PBE+D3(BJ) predicts that ordered MoS$_{1.5}$Te$_{0.5}$ (#164) has a volume per atom of 19 Å3/atom.
rev-vdW-DF2 gives MoSbI (#187) a volume per atom of 24 Å3/atom.
LDA gives CdZn$_{2}$O$_{3}$ (#119) a volume per atom of 12 Å3/atom.
r2SCAN+D3(BJ) predicts that NbReS$_{2}$Te$_{2}$ (#31) (under biaxial strain of -1.2% in the (001) plane) has a volume per atom of 22 Å3/atom.
PET-OMat-S (machine-learned potential) predicts that RuSbAs (#31) (under biaxial strain of +1% in the (010) plane) has a volume per atom of 20 Å3/atom.
Measurements on Ca3PbO (Pm-3m) find a volume of 22.77 Å³/atom (diffraction). GGA-PBEsol gives antiperovskite Ca$_{3}$PbO a volume per atom of 22 Å3/atom.
MACE-MPA-0 (machine-learned potential) gives InGaScAlO$_{6}$ (#8) a volume per atom of 12 Å3/atom.
MACE-MPA-0 (machine-learned potential) gives CrVO$_{3}$ (#155) (under biaxial strain of +2% in the (0001) plane) a volume per atom of 11 Å3/atom.
LDA gives half-Heusler HfCoBi (F-43m) a volume per atom of 18 Å3/atom.
GGA-PBEsol gives SnS$_{2}$ (#227) (uniaxially strained by +0.8% along [111]) a volume per atom of 23 Å3/atom.
PET-OMat-S+D3(BJ) (machine-learned potential) predicts that MoSeTe (P3m1) (+0.75% biaxial strain in the (0001) plane) has a volume per atom of 22 Å3/atom.
Measurements on KCd4P3 (R-3m) find a volume of 24.20 Å³/atom (200 K, diffraction). r²SCAN predicts that KCd$_{4}$P$_{3}$ (#166) has a volume per atom of 25 Å3/atom.
SevenNet-0 (machine-learned potential) gives MnVP$_{2}$ (#164) (remark: doubtful: it relaxed to a cell whose proportions differ from the given one's by over 8%) a volume per atom of 12 Å3/atom.
PET-OMat-S (machine-learned potential) gives TiNb$_{2}$MoN$_{4}$ (#164) a volume per atom of 11 Å3/atom.
PBE+U gives Sr4MnOsO8 (Cmmm) a volume per atom of 14 Å3/atom.
SevenNet-0 (machine-learned potential) predicts that YSi$_{2}$TaO$_{8}$ (#119) has a volume per atom of 11 Å3/atom.
rev-vdW-DF2 gives BeGeCTe (#160) a volume per atom of 17 Å3/atom.
PET-OMat-S (machine-learned potential) predicts that ordered CdS$_{0.5}$Se$_{0.5}$ (#24) (under biaxial strain of -1% in the (001) plane) has a volume per atom of 28 Å3/atom.
rigid-ion Morse (force field) gives Mg$_{2}$ZnO$_{3}$ (#164) (uniaxially strained by -2.4% along [0001]) a volume per atom of 9 Å3/atom.
GGA-PBE gives Tm$_{4}$Ni$_{3}$Ga$_{16}$ (#123) a volume per atom of 17 Å3/atom.
LDA gives PbGe$_{5}$ (#4) a volume per atom of 22 Å3/atom.
GGA-PBEsol gives Ca$_{3}$Cu$_{2}$FeO$_{6}$ (#123) (under biaxial strain of +0.5% in the (001) plane) a volume per atom of 12 Å3/atom.
SevenNet-l3i5 (machine-learned potential) predicts that Ru$_{7}$Co (#123) has a volume per atom of 14 Å3/atom.
GFN1-xTB (tight binding) predicts that NiCu$_{7}$ (#65) (pressurized to 16 GPa) has a volume per atom of 12 Å3/atom.
GGA-PBE gives ScAlN2 (Cm) (+3% uniaxial strain along [001]) a volume per atom of 12 Å3/atom.
PET-MAD-S 1.6 (machine-learned potential) predicts that YSc$_{4}$N$_{5}$ (#71) (under biaxial strain of -2% in the (100) plane) has a volume per atom of 12 Å3/atom.
Measurements on SiC (P63mc) find a volume of 10.36 Å³/atom (6-layer polytype, diffraction). LAK predicts that 6H-SiC (P63mc) has a volume per atom of 10 Å3/atom.
r²SCAN predicts that HfTiRu$_{2}$O$_{8}$ (#10) (uniaxially strained by +2.4% along [100]) has a volume per atom of 11 Å3/atom.
r2SCAN+rVV10 predicts that Sr$_{2}$HfO$_{4}$ (#139) (pressurized to 6 GPa) has a volume per atom of 14 Å3/atom.
In the lab, CsCl (Fm-3m) shows a volume of 43.24 Å³/atom (diffraction). r2SCAN+D3(BJ) predicts that rock-salt CsCl (Fm-3m) has a volume per atom of 42 Å3/atom.
r2SCAN+rVV10 gives HfSSe (#156) a volume per atom of 24 Å3/atom.
PBE+D4 gives ordered CdSe$_{0.5}$Te$_{0.5}$ (#160) a volume per atom of 31 Å3/atom.